Calculated properties

Mg3Pd4Cd2 (P-3m1)
functional: HSEsol
calculated band gap Eg: 0.0 eV

Cs2PbZn2S4 (C2/m), under biaxial strain of +1.6% in the (001) plane, other dimensions fixed
functional: HSE06
calculated band gap Eg: 2.3 eV

MgZn3Se4 (P-43m)
functional: r²SCAN+SOC
calculated band gap Eg: 2.0 eV

Al2SSe2 (I41md), -1.2% strain applied along the [110] axis
functional: PBE0
calculated band gap Eg: 4.3 eV

pentacene (C22H14) (P-1), under an applied pressure of 2 GPa
functional: rVV10
remark: doubtful: the cell isn't fully relaxed
calculated band gap Eg: 0.3 eV
measured: C22H14 (P-1) at ambient pressure: optical gap = 1.84 eV (single crystal, 20 K, transmission EELS)

PbSnZn2Se4 (R3m)
functional: mBEEF
calculated band gap Eg: 0.0 eV

AgGa3AsPSe2 (P2), P2-type ordering
functional: OFR2
calculated band gap Eg: 0.4 eV

AuInS2 (P42/m)
functional: HSE06
calculated band gap Eg: 3.8 eV

GdSn3 (Pm-3m)
functional: HSE12s
remark: not the ground state
calculated band gap Eg: 0.0 eV

BaNiO2 (Cmcm), +2.4% biaxial strain parallel to (100)
functional: r²SCAN50
calculated band gap Eg: 6.7 eV

AuCrTe2 (Cm)
functional: HSE06
remark: not the ground state
calculated band gap Eg: 0.0 eV

Pd2B (Pnnm)
functional: GAM
calculated band gap Eg: 0.0 eV

La3GeN2 (I4/mmm)
functional: M06-SX
calculated band gap Eg: 0.0 eV

Zn3SnHg2S6 (P1), uniaxial strain ∥ [100]: -3.6%, transverse dimensions constant
functional: DD-r²SCANH
calculated band gap Eg: 1.5 eV

iron distannide (FeSn2) (Fddd), opposite spins on successive (001) layers
functional: HSE06
calculated band gap Eg: 0.0 eV

KNiO6I (P312), uniaxial strain ∥ [0001]: +2.4%, transverse dimensions constant
functional: RS-DDH
calculated band gap Eg: 3.6 eV